Calculated properties

WC run on C1 N3 Ti4 [Cmmm, No. 65] finished: calculated band gap = 0.00 eV
DD-PBE0+SOC run on C1 Se2 [P42/mnm, No. 136] finished: calculated band gap = 3.60 eV
HSEsol run on Co2 Fe1 Ni2 [R3m, No. 160], (0001) in-plane biaxial strain of +1.5%, no out-of-plane cell relaxation finished: calculated band gap = 0.00 eV
DFT-HSE06 run on Ti3Au3Zn3Al2Ga [P-1], P-1 order with 44% unlike pairs finished: calculated band gap = 0.00 eV
HISS run on S [I4/mmm, No. 139], at 2 GPa finished: calculated band gap = 0.00 eV; vs measured: S (orthorhombic, Fddd) at ambient pressure: band gap = 2.6 eV
TPSS run on N2 Sc3 Sn1 [P63/mmc, No. 194], at 6 GPa finished: calculated band gap = 0.00 eV
DFT-HSE06 run on Ga2Te5 [I4/m], +2.25% shear strain between [001] and [100] finished: calculated band gap = 1.62 eV; vs measured: Ga2Te5 (I4/m): smallest direct gap = 1.36 eV (film, optical absorption corrected for scattering)
HSE03 run on NiAl3 [P63/mmc] finished: calculated band gap = 0.00 eV; vs measured: NiAl3 (Pnma): band gap = 0 eV (metallic, no gap)
DFT-HSE06 run on Hg5 Se4 Te4 Zn3 [Cm, No. 8], P1 atomic arrangement with 58% mixed pairs finished: calculated band gap = 0.18 eV
DFT-r2SCAN run on Al1 In3 N2 P2 [Cm, No. 8], with the lattice vectors of In3AlN2As2 finished: calculated band gap = 0.00 eV
DFT (LDA) run on Ge2 Hf1 O8 Zr1 [P-42m, No. 111] finished: calculated band gap = 1.11 eV
r2SCAN+D3(BJ) run on O [C2/m, No. 12], at 1.5 GPa finished: calculated band gap = 1.10 eV
DFT-HSE06 run on LuI3O9 [P21/c] finished: calculated band gap = 5.37 eV
SCAN run on B1 Pd2 [Pnnm, No. 58], at 4 GPa finished: calculated band gap = 0.00 eV
HSE06+D3(BJ) run on C4H16Cl6N2Pt [Immm], -2.4% uniaxial strain along [100], other dimensions held finished: calculated band gap = 3.51 eV
DFT-PBEsol run on orthorhombic FeSe2 finished: calculated band gap = 0.35 eV; vs measured: band gap = 0.9 eV
HISS run on Co5 Mo1 [Cmmm, No. 65], with the lattice vectors of FeCo5 finished: calculated band gap = 0.00 eV
DFT-r2SCAN run on Bi1 F9 Fe2 [P321, No. 150] (remark: not the ground state) finished: calculated band gap = 1.68 eV
DFT-HSE06 run on Ag2 S3 Se1 Sn1 Sr1 [P1, No. 1], uniaxial [010] strain of +1.5%, laterally clamped (remark: doubtful: a control may not isolate what it is meant to, or may not be quite as described) finished: calculated band gap = 1.13 eV
DFT-r2SCAN run on Au4 Fe1 Mn1 Pd3 [P-1, No. 2], P-1 atomic arrangement with 100% mixed pairs finished: calculated band gap = 0.00 eV
HSE06+D3 run on Br4 S1 W1 [P-1, No. 2], at 2 GPa finished: calculated band gap = 2.06 eV
HSE03 run on Br2 Cl4 S1 Tl2 [I4/mmm, No. 139] finished: calculated band gap = 2.34 eV
B1WC run on Au3 K1 Rb2 Sb2 [R-3m, No. 166] finished: calculated band gap = 1.81 eV
SCAN run on Au6 Ba2 Ge1 Si1 [P4mm, No. 99], at 8 GPa finished: calculated band gap = 0.00 eV
DFT-HSE06 run on Pb2Zn3STe4 [R3m], on the lattice of Cd2Zn3STe4 finished: calculated band gap = 0.97 eV
vdW-DF3-opt2 run on Al1 As1 S2 [P2/c, No. 13], at 6 GPa finished: calculated band gap = 0.00 eV
DFT-HSE06 run on D019 Ni3In, (0001) plane strained biaxially by +3% finished: calculated band gap = 0.00 eV; vs measured: unstrained Ni3In (P63/mmc): band gap = 0 eV (a metal, no gap)
DFT-r2SCAN run on Cd1 Te1 [P63/mmc, No. 194], at 4 GPa finished: calculated band gap = 0.00 eV; vs measured: Cd1 Te1 (zinc blende, F-43m) at ambient pressure: band gap = 1.5 eV
HSE03 run on Al1 Fe2 In1 Rh2 Ti2 [P-4m2, No. 115] (remark: doubtful) finished: calculated band gap = 0.81 eV
HSE06+D3(BJ) run on H3 O1 V1 [Aem2, No. 39] (remark: doubtful) finished: calculated band gap = 0.79 eV
DFT-HSE06 run on La1 O6 V2 [C2/m, No. 12], (010) plane strained biaxially by -1.5% finished: calculated band gap = 0.00 eV
OFR2 run on CaYLi2Pb2 [P-3m1] finished: calculated band gap = 0.00 eV